DFT results

NiSiSe (Pca21)
functional: r2SCAN
electronic permittivity: 23.85

K3AgTe2 (Ibam)
functional: r²SCAN+rVV10
shear modulus: 3.8 GPa
Young's modulus: 10.5 GPa

silver zinc phosphate (No. 82)
functional: r2SCAN
remark: without LO-TO splitting
highest zone-center phonon: 1004 cm-1

Ag2 Na1 (No. 227)
functional: r2SCAN
formation energy: -0.07 eV/atom

Ag1 Al2 La1 (No. 166)
functional: PBEsol
density: 6.05 g/cm³
states at Fermi level: 0.54 per eV per atom

Al2 Te5 (No. 12)
functional: r2SCAN
electronic permittivity: 10.02

lithium metagermanate (No. 36)
functional: evGW0
computed band gap: 7.49 eV
expt.: optical gap = 6.0 eV

As1 In1 Mn1 Se1 (No. 160)
functional: HSE06
computed band gap: 1.41 eV